First-principles data

LuTaO4 (P2/c, #13) by r²SCAN+D3(BJ) => volume 11.8 Å³/atom [observed: volume = 11.92 Å³/atom (diffraction)]
Pb3Sn2SeTe4 (R-3m, #166), under biaxial strain of -0.8% in the (11-20) plane by HSE => volume 32.2 Å³/atom
2H-CuAlO2 (P63/mmc), +1% biaxial strain in the (11-20) plane by r²SCAN => volume 10.0 Å³/atom [observed: unstrained CuAlO2 (P63/mmc): volume = 9.99 Å³/atom (diffraction)]
BaZnSi (P63/mmc) by HSE => volume 27.2 Å³/atom [observed: volume = 26.90 Å³/atom (diffraction)]
Cu2Ag (P4/nmm, #129) by r²SCAN => volume 14.0 Å³/atom
InAl3As3Bi (P3m1, #156) by GFN1-xTB (tight binding) => volume 26.1 Å³/atom
BaCuNiGa (R3m) by GAM => volume 23.9 Å³/atom
Ge (Cmcm, #63) by GFN1-xTB (tight binding) => volume 24.3 Å³/atom [observed: Ge (Fd-3m): volume = 22.63 Å³/atom (diffraction)]
Al4NPAs2 (P-42m), -1% biaxial strain in the (001) plane by MS2 => volume 18.2 Å³/atom
Hf6Mo3Tl2In (Cmmm, #65) by GGA-PBEsol => volume 19.6 Å³/atom
AsPS3 (Pc, #7) by PET-OMAD-S+D3(BJ) (machine-learned potential) (remark: doubtful: it relaxed to a cell whose proportions differ from the given one's by over 8%) => volume 19.4 Å³/atom
NSe2O (P-1) by rVV10 => volume 19.4 Å³/atom